Simulation summary

HSE predicts that ScYPtGa in Amm2 (remark: without LO-TO splitting) has a highest-frequency Γ mode without LO–TO splitting of 233 1/cm.
HSEsol predicts that Zn<sub>2</sub>RbCsP<sub>2</sub> in P-3m1 has a calculated E<sub>g</sub>^dir of 1.308 eV.
HISS gives Ga<sub>2</sub>Pt<sub>4</sub>Ca<sub>3</sub>Sr in C2 a density of states N(E) averaged over approximately E<sub>F</sub> ± 0.4 eV of 0.325 states/eV per atom and a ΔE<sub>mix</sub> vs. Immm Ca<sub>2</sub>Pt<sub>2</sub>Ga and Immm Sr<sub>2</sub>Pt<sub>2</sub>Ga of 6.921 meV atom⁻¹.
PET-OMat-S (machine-learned potential) predicts that InCu<sub>5</sub> in C2/m (+1.5% biaxial strain parallel to (001)) has a volume per atom of 13.7 Å^3/atom.
GGA-PBEsol predicts that InAg<sub>2</sub>Ti in P4mm has a directionally averaged resistivity–mean free path product of 11.24 10⁻¹⁶ Ω m², an in-plane ρλ product of 10.42 10⁻¹⁶ Ω m², a bulk resistivity × MFP, c direction of 13.32 10⁻¹⁶ Ω m², a ν<sub>VRH</sub> of 0.349, a polycrystalline longitudinal sound velocity of 4.252 km s⁻¹ and a transverse elastic wave velocity in the polycrystal of 2.047 km s⁻¹.
SevenNet-0+D3(BJ) (machine-learned potential) gives ThOHF in R-3m an enthalpy of formation of -2.80 eV atom⁻¹.
r²SCAN predicts that gallium(III) telluride in I4<sub>1</sub>md (remark: without LO-TO splitting) has a highest-frequency Γ mode without LO–TO splitting of 254 1/cm.
LDA gives B<sub>4</sub>As<sub>3</sub>P in Cm a ΔE<sub>mix</sub> vs. P63mc BP and P63mc BAs of 11.85 meV atom⁻¹.
GGA-PBEsol predicts that InTmGd in P6<sub>3</sub>/mmc has a density of states N(E) averaged over approximately E<sub>F</sub> ± 0.4 eV of 3.344 states/eV per atom, a spin polarization near the Fermi level of -81.07 % and a largest on-site spin moment of 6.944 μB.
Stillinger-Weber (force field) predicts that Zn<sub>2</sub>STe in P3m1 (+2.4% (11-20) biaxial strain, out-of-plane dimension fixed) (remark: without LO-TO splitting) has a highest-frequency Γ mode without LO–TO splitting of 408 1/cm.
r²SCAN gives SnBiInS in R3m a volume per atom of 32.4 Å^3/atom.
BEEF-vdW predicts that NaK<sub>3</sub>Cs<sub>2</sub>H<sub>4</sub>Br<sub>2</sub> in Amm2 has an enthalpy of formation of -0.77 eV atom⁻¹.
LDA gives CdSb<sub>2</sub> in I4<sub>1</sub>22 an elastic stiffness coefficient c<sub>33</sub> of 67.89 GPa, an elastic stiffness coefficient c<sub>44</sub> of 26.43 GPa and a ν<sub>VRH</sub> of 0.337.
HSE predicts that YInO3 in Pnma (+1.5% biaxial strain in the (001) plane) has a volume per atom of 13.1 Å^3/atom. In experiments on unstrained YInO3 (P63cm), the volume is 13.86 Å³/atom (diffraction).
SevenNet-l3i5 (machine-learned potential) gives CoMo3 in Immm (-0.5% uniaxial strain along [001]) a lowest Γ-point phonon frequency excluding acoustic modes (imaginary reported as negative) of 69.50 1/cm.
r²SCAN gives CrV<sub>3</sub>Ti<sub>2</sub> in R-3m an enthalpy of formation of 0.07 eV atom⁻¹.
HISS predicts that Pb<sub>3</sub>Sn<sub>2</sub>Si<sub>3</sub> in Amm2 has a calculated band gap E<sub>g</sub> of 0.00 eV.
PBEsol+DMFT predicts that RhNaTe<sub>2</sub> in P-3m1 has a max. long-lived d moment (PM state) of 0.010 μB and a max. d-shell μ<sub>inst</sub> of 1.131 μB.
r²SCAN predicts that Bi<sub>4</sub>O<sub>7</sub> in P-1 (-3% biaxial strain parallel to (100)) (remark: without LO-TO splitting) has a highest-frequency Γ mode without LO–TO splitting of 683 1/cm.
optB88-vdW gives MoHfCN in P-6 (remark: doubtful: it includes the strain energy of another functional's geometry) an enthalpy of formation of -0.65 eV atom⁻¹.
GGA-PBEsol predicts that RbLiCl2 in P4/nmm (+1.6% uniaxial strain along [001]) (remark: without LO-TO splitting) has a highest-frequency Γ mode without LO–TO splitting of 386 1/cm.
HSE predicts that TaLuGe<sub>4</sub> in Amm2 has a density of states N(E) averaged over approximately E<sub>F</sub> ± 0.2 eV of 0.207 states/eV per atom.
GGA-PBEsol gives CuRh<sub>2</sub>Ta in P4/mmm a density of states N(E) averaged over approximately E<sub>F</sub> ± 0.2 eV of 0.164 states/eV per atom, an average electron speed at the Fermi level of 5.592 10⁵ m/s, a modulus of rigidity (Hill average) of 116.4 GPa, a polycrystalline Young's modulus (Hill) of 303.4 GPa, an elastic stiffness coefficient c<sub>11</sub> of 372.1 GPa and an elastic stiffness coefficient c<sub>12</sub> of 165.5 GPa.
AFQMC predicts that bismuth telluroiodide in P3m1 has an energy of cohesion of 2.516 eV atom⁻¹.
r²SCAN predicts that AlHgRbF<sub>6</sub> in P312 (at the lattice parameters of RbHgGaF<sub>6</sub>) has a calculated E<sub>g</sub>^dir of 3.802 eV.
GGA-PBEsol predicts that Ag<sub>4</sub>Cl<sub>3</sub>Br in I-42m (-1.5% axial strain in the [001] direction) has a strain energy E<sub>s</sub> of 0.070 meV atom⁻¹ and an applied uniaxial stress (σ > 0 for tension) of -0.056 GPa.
rVV10 predicts that Zr2NbTe2 in I4/mmm has a calculated density of 6.974 g/cm^3, a nearest-neighbor distance averaged over all atoms of 2.988 Å, a lattice parameter a of 3.722 Å, a cell length c of 18.24 Å and a mean Zr-site bond distance (CN = 9) of 3.061 Å.
r²SCAN predicts that CuRh in R-3m has a phonon contribution to the basal-plane electrical resistivity at 300 K of 9.790 uOhm cm, a ρ<sub>ph</sub>(300 K) along c of 10.05 uOhm cm, an electron-phonon coupling parameter of 0.358 and a 300 K electron mean free path of 5.757 nm.
r²SCAN gives Cu<sub>2</sub>Hf in P6/mmm an in-plane ρλ product of 14.30 10⁻¹⁶ Ω m² and a bulk resistivity × MFP, c direction of 11.28 10⁻¹⁶ Ω m².
PET-OMat-S (machine-learned potential) gives SnGe in R-3m (+2% biaxial strain in the (0001) plane) a strain energy E<sub>s</sub> of 6.445 meV atom⁻¹ and an average in-plane normal stress (+ tensile, − compressive) of 1.625 GPa.
PET-OMAD-S (machine-learned potential) gives TaSiGe in P4/nmm (remark: without LO-TO splitting) a highest-frequency Γ mode without LO–TO splitting of 434 1/cm.
revPBE0 gives CdZn<sub>2</sub>HgTe<sub>4</sub> in Pm a calculated E<sub>g</sub>^dir of 1.895 eV.